With hybrid DFT (HSE06), we obtain for Y2CuZn4Ga3 (P-4m2) (-2% biaxial strain in the (100) plane) a ΔE vs. the undeformed cell of 8.467 meV atom⁻¹ and an average in-plane stress (σxx + σyy)/2 (tensile > 0) of -3.694 GPa.
With DFT (PBEsol), we obtain for Ni₁₇La₂ (R-3m) an E_f of -0.14 eV/atom.
Calculations on V₂Ta₅ (R-3m) with EV93 yield a mean density of states in a window of roughly ±0.2 eV centred on EF of 1.461 states/eV per atom.
Calculations on SnMoSe₄ (Imm2) with MS0 yield a net magnetization of 0.26 μB per atom.
Calculations on C₇H₉NO₂S (P1) (+1.5% biaxial strain in the (100) plane) with rVV10 (remark: doubtful: the cell isn't fully relaxed) yield an effective mass of electrons of 2.41 m_e.
With BEEF-vdW, we obtain for Ni₅Pt₄ (I4/mmm) a computed E_gap of 0.00 eV.
Calculations on InSe₂ (P1) with DFT (r2SCAN) yield a bulk modulus B0 of 17 GPa.
As measured, GaTaO4 (P2/c) has a band gap of 4.61 eV (powder, diffuse reflectance). Calculations on gallium tantalate (P1) with HSE12 yield a computed E_gap of 5.18 eV.
With Stillinger-Weber (force field), we obtain for Cd₆S₂Se₃Te (Pm) a bulk modulus B0 of 54 GPa.
With DFT (PBEsol), we obtain for K6AsBi (P-6m2) (+0.5% biaxial strain in the (10-10) plane) a ΔE vs. the undeformed cell of 0.135 meV atom⁻¹ and an average in-plane stress (σxx + σyy)/2 (tensile > 0) of 0.117 GPa.
Calculations on BaGe2 (I4/mmm) with MACE-MPA-0 (machine-learned potential) yield a Debye temperature from elastic wave velocities of 170.4 K.
With SevenNet-l3i5 (machine-learned potential), we obtain for Au₃AsO₆ (Cmmm) a V/N of 13.6 Å³ per atom.
With PBEsol+SOC, we obtain for Ru₂Co₃ (P4/mmm) a mean density of states in a window of roughly ±0.2 eV centred on EF of 1.392 states/eV per atom, a max. atomic spin moment ms of 1.714 μB and a maximum on-site orbital magnetic moment (absolute value) of 0.073 μB.
Measurements on AgBiSe2 (R-3m) at ambient pressure find a volume of 24.77 Å³/atom (diffraction). With r2SCAN+rVV10, we obtain for beta-silver bismuth selenide (at 6 GPa) a V/N of 22.7 Å³ per atom.
Calculations on B3 beryllium selenide (-1% biaxial strain in the (111) plane) with PET-OMat-S+D3(BJ) (machine-learned potential) yield a ΔE vs. the undeformed cell of 2.074 meV atom⁻¹ and an average in-plane stress (σxx + σyy)/2 (tensile > 0) of -2.034 GPa.
As measured, NbF5 (C2/m) at ambient pressure has a volume of 14.72 Å³/atom (diffraction). With HSE06+D3, we obtain for niobium pentafluoride (P4/n) (at 3 GPa) a V/N of 12.6 Å³ per atom.